First-principles data

lithium indium telluride (LiInTe2) in R3m, No. 160 / PET-OMat-S (machine-learned potential) / bulk modulus K 20 GPa
3C-silver / DFT (r2SCAN) / bulk modulus K 105 GPa [experiment: bulk modulus 101.2 GPa (single crystal, from literature single-crystal elastic constants)]
Mg2Pb in Fm-3m / SevenNet-0 (machine-learned potential) / bulk modulus K 32 GPa [experiment: bulk modulus 38.6 GPa (Voigt average from measured stiffnesses)]
Hf3Ge3N8 in R3, No. 146 / PET-OMat-S (machine-learned potential) / bulk modulus K 117 GPa
Ga4SeS3 in Pm / DFT-PBEsol / bulk modulus K 22 GPa
SiGe in R-3m, on the lattice of SiSn / MACE-MPA-0 (machine-learned potential) / bulk modulus K 23 GPa
GaB2As2Sb in P3m1, No. 156 / DFT (LDA) / bulk modulus K 102 GPa
magnesium tin nitride (MgSnN2) in P3m1, No. 156 / DFT-PBE / bulk modulus K 113 GPa